First-principles data

According to PBEsol+D3(BJ), trigonal Se (P3221) (remark: doubtful: it relaxed to a cell whose proportions differ from the given one's by over 8%) has a computed electronic band gap of 0.13 eV. Measurements on it find a band gap of 1.8 eV (hexagonal selenium, quoted experimental value).